Calculated properties

crystal	space group	case	theory	remark	largest spin moment on one atom [μB]	lab value
CrVO4-type FePO4	-	+1% (001) biaxial strain	GGA-PBEsol	-	3.858	FePO4 (Pnma): ordered moment 4.15 μB (for Fe, at 2 K, by neutron diffraction, on a powder)
CdFeNb2O7	No. 46	-	r2SCAN meta-GGA	-	3.660	-
MnZnSSe	Cm	-	GGA-PBEsol	-	4.130	-
CaCrP	No. 109	-	GGA-PBE	-	3.220	-
LuV4Ag3O12	No. 12	-	PBE+U	-	0.990	-
La2FeAlO6	No. 123	at 10 GPa	GGA-PBE	doubtful	2.064	-
K3CoTi7O17	No. 8	-	r2SCAN meta-GGA	-	0.000	-
MnV2O4	No. 227	-	DFT-LDA	-	4.149	ordered moment 4.2 μB (for Mn, roughly, at 5 K, by neutron diffraction, on a powder)
LiCrS2	No. 164	-	GGA-PBE	not the ground state	2.889	ordered moment 2.26 μB (powder, for Cr, neutron diffraction)
Mn2AsBr	P3m1	on the lattice of Mn2PBr	HSE06 hybrid DFT	doubtful: differences from other cells or methods may come from unequal k-meshes, smearings or other settings	4.095	-
MnAl2O4	No. 227	same cell size and shape as MnV2O4	DFT-LDA	-	4.525	unstrained MnAl2O4 (spinel, Fd-3m): ordered moment 3.58 μB (for Mn, 4.2 K, tetrahedral site, inversion 0.042, not corrected for inversion, neutron diffraction)
LiCoMn3O8	No. 166	-	PBE+U	-	3.160	-